DFT results

As measured, Al4La (phase not stated) has a formation enthalpy of -42.2 kcal/mol (298 K). Calculations on Al4La in I4/mmm, tetragonal with WC (remark: doubtful: it includes the strain energy of another functional's geometry) yield a ΔHf of -0.34 eV atom⁻¹.

With SevenNet-0 (machine-learned potential), we obtain for BaGe5 in Imma, orthorhombic a ΔHf of -0.24 eV atom⁻¹.

Calculations on Sn4TeSSe6 in Cm with PBE+D3(BJ) yield a ΔHf of -0.34 eV atom⁻¹.

With PBEsol, we obtain for WVS4 in P-6m2 (remark: doubtful: it includes the strain energy of another functional's geometry) a ΔHf of -0.94 eV atom⁻¹.

Calculations on GaNbS2Se2 in Pm with LDA (remark: doubtful: it includes the strain energy of another functional's geometry) yield a ΔHf of -0.67 eV atom⁻¹.

Calculations on MnNi2Pd3Ge3 in Amm2 with AM05 yield a ΔHf of -0.35 eV atom⁻¹.

With SevenNet-l3i5 (machine-learned potential), we obtain for Al3AsGa3P5 in Cm, monoclinic a ΔHf of -0.52 eV atom⁻¹.

Calculations on Pb2OFCl in Cmme with PBEsol (remark: doubtful: it includes the strain energy of another functional's geometry) yield a ΔHf of -1.63 eV atom⁻¹.

When SrHfO3 (Pnma) is measured, the formation enthalpy is -1784 kJ/mol (298 K, Kubaschewski's thermochemical tables). With r2SCAN, we obtain for tetragonal SrHfO3 in I4/mcm a ΔHf of -3.65 eV atom⁻¹.

With WC, we obtain for a sheet of Ta3PtS8 (remark: doubtful: it includes the strain energy of another functional's geometry) a ΔHf of -0.82 eV atom⁻¹.

With MACE-MPA-0 (machine-learned potential), we obtain for SrCaSn2O6 in Fm-3m a ΔHf of -2.28 eV atom⁻¹.

With LDA, we obtain for FNb3O7 in Cmmm, orthorhombic a ΔHf of -3.22 eV atom⁻¹.